{"formula": "Na3LiS4", "sg": "#156", "case": "(0001)-plane biaxial strain: -1%", "xc": "SCAN", "calculated band-gap energy [eV]": 1.6}
{"formula": "TiV2NbSe8", "sg": "Cmm2", "xc": "DFT-PBEsol", "calculated band-gap energy [eV]": 0.0}
{"formula": "YAuO2", "sg": "#194", "case": "(0001)-plane biaxial strain: +3%", "xc": "HSE06@PBE", "calculated band-gap energy [eV]": 3.5}
{"formula": "Bi2SbTe3", "sg": "P3m1", "case": "+1% biaxial strain in the (0001) plane", "xc": "PBE0@PBE", "remark": "doubtful: the step to a band edge, which was taken from another method's bands, may not hold here", "calculated band-gap energy [eV]": 0.5}
{"formula": "SnGe7Si2", "sg": "#160", "case": "(0001)-plane biaxial strain: +2.25%", "xc": "DFT-PBE", "calculated band-gap energy [eV]": 0.0}
{"formula": "TiMoTe4", "sg": "#187", "xc": "HSE03", "calculated band-gap energy [eV]": 0.0}
{"formula": "Ga3AlP4", "sg": "#8", "case": "(010)-plane biaxial strain: +2%", "xc": "HSE06@PBE", "calculated band-gap energy [eV]": 2.1}
{"formula": "Hf2SSe3", "case": "free-standing 2D crystal", "xc": "hybrid DFT (HSE06)", "calculated band-gap energy [eV]": 1.1}
{"formula": "Y6InAlN8", "sg": "C2/m", "case": "+0.75% uniaxial strain along [100]", "xc": "DFT-PBEsol", "calculated band-gap energy [eV]": 0.7}
{"formula": "WMoSe4", "sg": "#187", "case": "P = 4.5 GPa", "experimental value": "Mo0.5W0.5Se2 (monolayer, P63/mmc): optical gap 1.65 eV (monolayer, 12 K, photoluminescence)", "xc": "B3LYP", "calculated band-gap energy [eV]": 1.6}
{"formula": "GaAlSb2", "sg": "#216", "xc": "HSE06@PBE", "calculated band-gap energy [eV]": 1.1}
{"formula": "Pt3TeSSe4", "sg": "#8", "case": "P = 2 GPa", "xc": "r2SCAN+D3(BJ)", "calculated band-gap energy [eV]": 0.0}